crystal	symmetry	case	method	remark	result	measured
hexagonal nickel(II) sulfide	-	-	DFT (LDA)	-	average DOS within approximately ±0.4 eV of the Fermi level 0.671 states/eV per atom	-
IrCo	R-3m	(11-20) surface, 5.2 Å film	DFT (PBE)	-	WF 4.56 eV	-
GaAl3As3Sb	Cm, #8	(010) slab, 6.1-Å-thick slab	DFT (LDA)	-	electron affinity χ 5.23 eV	-
LiInO2	I41/amd	(001) surface, 7.1 Å film	DFT (PBE)	-	valence band maximum below the vacuum level 5.30 eV	-
IrRhNiAl3	P4mm, #99	(110) slab, 4.2-Å-thick slab	DFT (PBE)	-	surface energy per unit area 1.84 J m⁻²	-
ordered In0.5Ga0.5Se	Cm, #8	-	MACE-MPA-0+D3(BJ) (machine-learned potential)	-	enthalpy of formation -0.55 eV per atom	-
2H-niobium diselenide	-	neutral Se self-interstitial, 24 atoms/cell	DFT (PBE)	-	average DOS within approximately ±0.4 eV of the Fermi level 0.492 states/eV per atom	-
BaCu2As2	I4/mmm, #139	(100) slab, 6.3-Å-thick slab	rev-vdW-DF2	-	average DOS within approximately ±0.2 eV of the Fermi level 0.522 states/eV per atom	-
Hf2TiSe4Te2	P3m1	Br substituting for Te (next to 3 Hf), 25% Br	r²SCAN+D3(BJ)	doubtful	average DOS within approximately ±0.4 eV of the Fermi level 0.264 states/eV per atom	-
SnSi2Ge3	P3m1, #156	(11-20) slab, film thickness: 6.1 Å, termination: H	DFT (PBEsol)	-	surface energy γ relative to the bulk crystal and gas-phase H2 0.242 J m⁻²	-
CrSn2	-	slab cut parallel to the (0001) plane, thickness ≈ 7 Å	DFT (PBEsol)	-	average DOS within approximately ±0.2 eV of the Fermi level 0.745 states/eV per atom; maximum site-projected spin moment 3.087 μ_B	-
Na4O12IBr3	R3, #146	-	DFT (PBEsol)	doubtful	electron band mass 2.26 m_e	-
TiIrSi	Pnma	(010) surface, 3.8 Å film	DFT (LDA)	-	average DOS within approximately ±0.2 eV of the Fermi level 0.895 states/eV per atom	-
BiSbSe3	Pnma, #62	-	DFT (PBE)	-	V/N 30.0 Å3/atom	-
FePtPd2Ni4	Pmm2, #25	neutral Ni vacancy (site 4 of 4), biaxial ε_∥ = -0.5% on (010) ≡ {100}_tet, 32 atoms/cell	DFT (PBEsol)	-	average DOS within approximately ±0.4 eV of the Fermi level 1.111 states/eV per atom; spin polarization near the Fermi level -41.81 %; total spin magnetic moment of the cell 24.2 μ_B; maximum site-projected spin moment 2.962 μ_B	-
SnGe2SiO8	Cmm2, #35	-	DFT (PBEsol)	-	calculated largest gap near E_F 1.742 eV; calculated energy separation between the highest filled and lowest empty states 1.742 eV	-
TiSnS3Se	P3m1, #156	neutral S vacancy (site 2 of 3), 24-atom supercell, referenced to the pure elements	PBE+D3(BJ)	-	energy of formation 3.02 eV	-
ordered Ge0.9Sn0.1	Cm, #8	-	HSE03	-	calculated energy band gap 0.00 eV	Ge0.9Sn0.1 (alloy, Fd-3m): smallest direct gap 0.53 eV (film, 59 nm, 82 K, photovoltage spectroscopy)
ordered Si0.5Sn0.5	R-3m, #166	neutral Si vacancy (next to 4 Sn), 32-atom host supercell, Si-rich regime	SevenNet-0 (machine-learned potential)	-	energy of formation 0.53 eV	-
B20 RhSn	-	-	DFT (LDA)	-	V/N 16.5 Å3/atom	volume 16.92 Å³/atom (diffraction)
Zn4SSeTe2	Cm, #8	-	Stillinger-Weber (force field)	-	V/N 24.9 Å3/atom	-
Cd2HgSe3	P3m1, #156	neutral Cd vacancy (site 2 of 2), 24 atoms/cell	DFT (PBEsol)	doubtful: the moment doesn't fit the electron count, so bands are partly filled on this k-mesh	total spin magnetic moment of the cell 0.705 μ_B; maximum site-projected spin moment 0.062 μ_B	-
Ga3PAs2	P3m1, #156	neutral As vacancy (site 1 of 4), 36 atoms/cell	DFT (PBE)	-	average outward relaxation of the first-neighbor shell around the defect -0.243 Å; maximum host-atom displacement 0.383 Å	-
TaMoS2Se2	P-6m2, #187	Cl substitutional on S, 1 in every 8 substituted	DFT (r2SCAN)	-	average DOS within approximately ±0.4 eV of the Fermi level 0.260 states/eV per atom	-
orthorhombic PtSi	Pnma	(010) surface, 3.6 Å film	DFT (PBEsol)	-	nearest-neighbor distance averaged over all atoms 2.420 Å; separation of the film's two opposite outermost atomic planes 2.620 Å; min. internuclear distance 2.420 Å	-
ordered AlP0.75As0.25	R3m, #160	Ge substitutional on P (site 2 of 3), 1 in every 12 substituted	DFT (PBE)	doubtful: the moment doesn't fit the electron count, so bands are partly filled on this k-mesh	total spin magnetic moment of the cell 0.556 μ_B; maximum site-projected spin moment 0.123 μ_B	-
MoTe2	P21/m	sheet, 1 layer	DFT (LDA)	-	average DOS within approximately ±0.2 eV of the Fermi level 0.267 states/eV per atom	-
face-centered cubic nickel	-	substitutional Mn, doped with 12.5% manganese	DFT (PBEsol)	-	cell length a 3.488 Å; avg. dopant–NN distance (12 neighbors) 2.467 Å; volume change per atom 2.179 %	-
alpha-cristobalite GeO2	P41212	-	DFT (PBE)	-	cell length a 5.078 Å; unit-cell parameter c 7.313 Å; density 3.685 g/cm³; nearest-neighbor distance averaged over all atoms 1.779 Å; min. internuclear distance 1.779 Å	a = 4.99, c = 7.06 Å (α-cristobalite type); GeO2 (rutile, P42/mnm): density 6.2777 g/cm³ (298 K, X-ray density)
HfNbS4	P2/m, #10	-	PBE+D3(BJ)	-	V/N 19.7 Å3/atom	-
orthorhombic molybdenum digermanide	-	-	DFT (PBEsol)	-	average DOS within approximately ±0.4 eV of the Fermi level 0.144 states/eV per atom	-
CoCuAl	I4mm	-	DFT (PBE)	-	mean carrier speed at the Fermi energy 3.947 10⁵ m/s; Hill-averaged shear modulus G_H 72.89 GPa; modulus of elasticity (Hill average) 189.1 GPa; elastic tensor component C11 216.2 GPa; elastic tensor component C12 122.8 GPa; elastic tensor component C13 135.0 GPa	-